Simulation summary

crystal; space group; case; functional; remark; result; expt.
frankdicksonite (BaF2); -; -; BLYP+D3; doubtful; hole effective mass (harmonic mean over directions) 3.889 m_e; -
BeZnS2; #115; uniaxially strained by +1% along [100]; PBEsol; -; "hole effective mass (harmonic mean over directions) 0.432 m_e; Voigt–Reuss–Hill shear modulus 46.43 GPa; E_VRH 118.2 GPa; energy relative to the unstrained structure 0.493 meV per atom; uniaxial stress (tension positive) 1.190 GPa"; -
Li4H3I; Pm-3m; -; vdW-DF-cx; doubtful; hole effective mass (harmonic mean over directions) 0.833 m_e; -
hexagonal ZnS; -; uniaxially strained by -2% along [0001]; PBEsol; -; "hole effective mass (harmonic mean over directions) 0.405 m_e; energy relative to the unstrained structure 3.180 meV per atom; uniaxial stress (tension positive) -2.512 GPa"; unstrained ZnS (P63mc): hole mass = 1.4 m_e (along c, top)